Computed values

1. orthorhombic Ge1 Hf2 Si2 V1 [Cmmm]: r²SCAN mean density of states in a window of roughly ±0.2 eV centred on EF 0.587 states/eV per atom
2. rhombohedral Ta5 W2 [R3̄m]: GGA-PBEsol atomic volume 17 Å3/atom
3. CaCl2-type platinum(IV) oxide, -1.5% uniaxial strain along [001]: HSE length of lattice vector a 4.557 angstrom, cell length b 4.513 angstrom, c 3.076 angstrom, crystallographic density Dx 11.92 g/cm3, mean NN distance 1.990 angstrom, shortest O–X distance (X in the first shell) 1.990 angstrom [measured: PtO2 (Pnnm): a = 4.484, b = 4.539, c = 3.136 Å (experimental value quoted from Range et al. 1987, on the paper's own axes); unstrained PtO2 (phase not stated): density 10200 kg/m³ (298 K)]
4. LaRhTe [F-43m]: GGA-PBEsol calculated E_gap 0.8 eV
5. tetragonal SrCrO₄ (strontium chromate(VI)) [I4₁/amd]: r²SCAN calculated minimum direct energy gap 2.547 eV
6. PbZn4Se3Te2 [R3m], on the lattice of CdZn4Se3Te2: LDA calculated minimum direct energy gap 0.501 eV
7. tetragonal Ga1 Ru2 Ti3 [P4/mmm], on the lattice of Ti3Fe2Ga: LDA calculated E_gap 0.0 eV
8. Cu3Ag [I4/mmm]: r2SCAN+rVV10 mean density of states in a window of roughly ±0.2 eV centred on EF 0.277 states/eV per atom, average electron speed at the Fermi level 11.54 10⁵ m/s
9. orthorhombic Ge1 Mg1 O3 S1 Zn2 [Pmm2]: GGA-PBEsol (remark: doubtful) hole effective mass (harmonic mean over directions) 3.191 mₑ
10. monoclinic ordered AlSb₀.₆As₀.₄ [Cm], +2.25% biaxial strain in the (001) plane, other dimensions held: SevenNet-0 (machine-learned potential) frequency of the lowest Γ-point optical mode (negative values denote imaginary frequencies) 66.50 cm⁻¹
11. Ga3Al2AsBi4 [Imm2], on the lattice of Ga3Al2AsSb4: GGA-PBEsol frequency of the lowest Γ-point optical mode (negative values denote imaginary frequencies) 15.27 cm⁻¹
12. tetragonal P2 Sc1 Ti1 V2 [I4mm], on the lattice of ScZrV2P2: LDA mean density of states in a window of roughly ±0.2 eV centred on EF 0.437 states/eV per atom
13. orthorhombic Al3 Ga1 Mo4 Zr4 [Amm2], +1.2% biaxial strain in the (001) plane: HSE atomic volume 18 Å3/atom
14. tetragonal Co2 P2 Ti1 V1 [P4̄m2]: r2SCAN+SOC mean density of states in a window of roughly ±0.2 eV centred on EF 0.486 states/eV per atom, maximum site-projected spin moment 1.174 μ_B, maximum absolute m_orb over all atomic sites 0.013 μ_B
15. InGa2AlSb4 [Amm2], -1% biaxial strain in the (100) plane: GGA-PBEsol frequency of the lowest Γ-point optical mode (negative values denote imaginary frequencies) 30.12 cm⁻¹
16. WRu2Co [P4/mmm]: GGA-PBEsol formation enthalpy 0.0 eV atom⁻¹
17. orthorhombic O8 Si2 Ti1 Zr1 [Immm]: GGA-PBEsol B0 249 GPa
18. WAlS4 [C2/m]: HSE formation enthalpy -0.7 eV atom⁻¹
19. TlSbF6 [C2/m], +1% biaxial strain in the (001) plane, other dimensions held: HSE06+BSE lowest direct exciton binding energy 2.518 eV, EX (lowest bright state) 3.529 eV, refractive index at λ = 589 nm from the Bethe–Salpeter equation 1.710
20. orthorhombic La1 Mo1 N3 [Ama2], on the lattice of YMoN3: r²SCAN frequency of the lowest Γ-point optical mode (negative values denote imaginary frequencies) 36.35 cm⁻¹
21. rhombohedral Cs1 S1 Sc1 Se1 [R3m]: SCAN calculated minimum direct energy gap 2.409 eV
22. trigonal C1 Mo1 Zr1 [P31m]: GGA-PBEsol calculated E_gap 0.0 eV
23. orthorhombic Cd3 Pt1 [Pmmm]: LDA (VWN) calculated E_gap 0.0 eV
24. Mg5Au [P4/mmm]: HSE (remark: without LO-TO splitting) highest-frequency Γ mode without LO–TO splitting 247 cm⁻¹